Crystal, Symmetry, Case, Theory, Remark, Result, measured
HfTiCoNi, Amm2, using the HfZrCoNi cell parameters, GGA-PBEsol, -, lowest optical phonon frequency at Γ (imaginary shown as negative) 106.0 1/cm, -
KAuC2, P4_2/mmc, under biaxial strain of -1.2% in the (001) plane, EV93, -, average high-frequency dielectric constant 3.961; orientationally averaged refractive index in the long-wavelength limit 1.990; birefringence (n_e − n_o) -0.421, -
Li2CaMg3Au6, Cmmm, -, r²SCAN, -, average volume per atom 18.1 Å^3/atom, -
tetragonal LaVO4, I4_1/amd, -, HSE, -, calculated VBM–CBM gap 4.55 eV, "LaVO4 (P21/c): optical gap = 3.4 eV (roughly, from a Tauc plot that assumes an indirect gap, at room temperature, by diffuse reflectance, on a polycrystal)"
MgZnPb2As4, I-4, on the lattice of MgZnSn2As4, r²SCAN, -, lowest optical phonon frequency at Γ (imaginary shown as negative) 42.26 1/cm, -
RhIn2, Fm-3m, -, HSE, -, density of states within about 0.2 eV of the Fermi energy 0.424 states/eV per atom; mean Fermi velocity ⟨v_F⟩ 10.55 10⁵ m/s; G_H 31.93 GPa; Young's modulus (Voigt–Reuss–Hill average) 87.00 GPa; elastic stiffness constant C11 148.7 GPa; elastic stiffness constant C12 83.72 GPa, -
LaCu2AsP, I4mm, using the LaRu2AsP cell parameters, LDA, -, density of states within about 0.2 eV of the Fermi energy 0.365 states/eV per atom, -
WNb, Fd-3m, -, r²SCAN+rVV10, -, average volume per atom 16.7 Å^3/atom, -
BaAu2, P6/mmm, -, GGA-PBEsol, without LO-TO splitting, ω_max(Γ) 112 1/cm, -
MgTi4SnC2, P-6m2, -, GGA-PBEsol, -, elastic stiffness constant C33 219.5 GPa; elastic stiffness constant C44 48.71 GPa; ν (Hill average) 0.248; longitudinal sound speed in the polycrystalline material 6.589 km s⁻¹; transverse elastic wave velocity in the polycrystal 3.812 km s⁻¹; Debye temperature from elastic wave velocities 512.3 K, -
InNiSb, F-43m, -, TM, -, average volume per atom 19.5 Å^3/atom, -
NiSn4, I4/mmm, under biaxial strain of -1.2% in the (001) plane, MN15-L, -, calculated VBM–CBM gap 0.00 eV, -
Mg6AuAg, I4/mmm, -, PET-OMat-S (machine-learned potential), -, lowest optical phonon frequency at Γ (imaginary shown as negative) 45.59 1/cm, -
ordered AlP0.4As0.6, Imm2, -, PET-OMat-S+D3(BJ) (machine-learned potential), without LO-TO splitting, ω_max(Γ) 442 1/cm, -
Mg6ZnO7, R-3m, at 8 GPa, HSE, -, calculated VBM–CBM gap 5.75 eV, -
NaHfZrN3, C2/m, -, optB88-vdW, doubtful: it includes the strain energy of another functional's geometry, "energy of mixing ΔE_mix (reference states: NaHf2N3 and NaZr2N3, both in space group P-3m1) 1.629 meV atom⁻¹", -
Na2AgAsTe4, I-4, -, HSE, -, calculated minimum vertical band gap 1.188 eV; hole conductivity effective mass (directional harmonic mean) 1.812 mₑ, -
CaRhMnSi2, I-4m2, -, HSE, -, density of states within about 0.2 eV of the Fermi energy 0.338 states/eV per atom; spin polarization near the Fermi level 12.13 %; max. atomic spin moment m_s 3.907 μB, -
Hf5In, P4/mmm, on the lattice of Nb5In, rev-vdW-DF2, -, density of states within about 0.2 eV of the Fermi energy 1.225 states/eV per atom, -
Pt5CdP, P4/mmm, -, r²SCAN, without LO-TO splitting, ω_max(Γ) 324 1/cm, -
Mn3Pt, Pm-3m, -, GGA-PBEsol, -, density of states within about 0.4 eV of the Fermi energy 1.315 states/eV per atom; spin polarization near the Fermi level 10.93 %; max. atomic spin moment m_s 0.622 μB, "ordered moment = 3 μB (for Mn, give or take 0.3, at 77 K, by neutron diffraction, on a powder)"
RuPt2Zn, P4/mmm, -, optB88-vdW, -, average volume per atom 14.8 Å^3/atom, -
ScAg3As2O8, C2/m, -, HSE, -, calculated minimum vertical band gap 2.931 eV, -
ordered MgSe0.4Te0.6, R3m, -, GGA-PBEsol, without LO-TO splitting, ω_max(Γ) 309 1/cm, -